formula; symmetry; system; method; remark; top optical phonon [cm⁻¹]; experiment
orthorhombic ZrWGe₂Si₂; Amm2, #38; -; PET-OMat-S (machine-learned potential); without LO-TO splitting; 303; -
tetragonal NbBi; I4₁md, #109; under biaxial strain of +0.8% in the (001) plane; DFT (PBE); without LO-TO splitting; 197; -
trigonal AgAlS₂; P3m1, #156; +2% strain along the [11̄00] axis, no transverse cell relaxation; r2SCAN meta-GGA; without LO-TO splitting; 434; -
TaTe₂; -; two-dimensional crystal; r2SCAN meta-GGA; without LO-TO splitting; 208; -
Sr2HfSnO6; P4/m; -; DFT (PBE); without LO-TO splitting; 743; -
Hg6SSe5; P3m1; -; DFT (PBEsol); without LO-TO splitting; 245; -
tetragonal Zn₄SnSiO₈; I4̄, #82; -1.5% (110) biaxial strain, out-of-plane dimension fixed; PET-OMat-S (machine-learned potential); without LO-TO splitting; 854; -
hexagonal HfNbC₂; P6̄m2, #187; -; MACE-MPA-0 (machine-learned potential); without LO-TO splitting; 469; -
tetragonal Zn₂HgSeTe₂; I4̄m2, #119; -; PBEsol+D3; without LO-TO splitting; 213; -
MoPb2; I4/mmm; -; DFT (PBEsol); without LO-TO splitting; 150; -
CsRbTeI6; F-43m; -; DFT (PBEsol); without LO-TO splitting; 164; -
Be3Cd2Zn2S7; R3m; -; MACE-MPA-0+D3(BJ) (machine-learned potential); without LO-TO splitting; 605; -
tetragonal Li₅Cl₄Br; I4/mmm, #139; under 12 GPa; PET-OMAD-S (machine-learned potential); without LO-TO splitting; 468; LiBr0.2Cl0.8 (alloy, Fm-3m): highest zone-centre phonon = 189 cm⁻¹ (film, 295 K, far-infrared transmission minimum)
L21 NbFe₂Al; -; +1.5% (001) biaxial strain, out-of-plane dimension fixed; DFT (PBEsol); without LO-TO splitting; 338; -
Sc2InY2N5; R-3m; -; PET-OMat-S (machine-learned potential); without LO-TO splitting; 584; -
ε-HfH₂; I4/mmm, #139; -; DFT (PBE); without LO-TO splitting; 1374; -